| Formula | Space group | Method | Result | measured |
|---|---|---|---|---|
| ZnAl2Te2Se2 | C2, monoclinic | r²SCAN+rVV10 | incompressibility 42 GPa | - |
| Ba4Y2Cu6NiO15 | Cm, monoclinic | r²SCAN+U | μ_0M 0.011 T; spin polarization P at the Fermi energy -6 % | - |
| cesium iron tin chloride (CsFe2SnCl8) | C2/m, monoclinic | r²SCAN+U+rVV10 | volume per atom 29.0 Å3/atom | - |
| Ti3MnCo4 | R-3m | r2SCAN meta-GGA | imaginary dielectric function ε_2 (interband only) at 3 eV 29; imaginary dielectric function ε_2 (interband only) at 5 eV 8.8 | - |
| strontium magnesium platinum germanide (Sr2MgPt3Ge4) | P-4m2, tetragonal | r2SCAN meta-GGA | hyperbolic bandwidth 0.00 eV; average interband ε₂ between 800 and 2500 nm 29 | - |
| Sc-Ni compound Sc5Ni3 | P6_3/mcm, hexagonal | r2SCAN meta-GGA | 400–700 nm absorption cross section per volume of a sphere in water in the small-particle limit 15 μm²/μm³; 700–1350 nm absorption cross section per volume of a sphere in water in the small-particle limit 5.7 μm²/μm³ | - |
| NaAlSi3O8 | P-1, triclinic | r2SCAN meta-GGA | modulus of elasticity in shear 36.8 GPa; Young's modulus of elasticity 92.0 GPa; Poisson's ratio ν 0.25; ρ 2.63 g/cm3; bulk modulus B 57.4 GPa; Ranganathan–Ostoja-Starzewski anisotropy index 1.5 | shear modulus = 36 GPa (Hill average of elastic constants from surface acoustic waves), Young's modulus = 71.3 GPa (Na-feldspar), Poisson's ratio = 0.28 (albite, isotropic mean value for mineral), density = 2.61 g/cm³ (high albite, from X-ray cell), bulk modulus = 55 GPa (low albite, single crystal, high-pressure X-ray diffraction) |
| HfCo2Au | P4/mmm | r2SCAN meta-GGA | Hf 5d orbital occupancy per atom 3.2; occupied Hf 5d band centre relative to E_F -3.32 eV; Co 3d orbital occupancy per atom 7.9; occupied Co 3d band centre relative to E_F -1.89 eV; Au 5d orbital occupancy per atom 9.5; occupied Au 5d band centre relative to E_F -6.07 eV | - |